{"compound": "PdNdP", "space_group": "P6₃/mmc", "method": "DFT (r2SCAN)", "mean atomic volume [Å3/atom]": 20.2, "measured": "volume 19.54 Å³/atom (293 K, diffraction)"}
{"compound": "SnBa₂OF₆", "space_group": "Cc", "method": "hybrid DFT (HSE06)", "ion-clamped dielectric constant": 2.44, "refr. index": 1.56, "birefringence δ": 0.043, "optical reflectivity at photon energies below Eg": 0.048, "αe [Å³ per formula unit]": 12.4}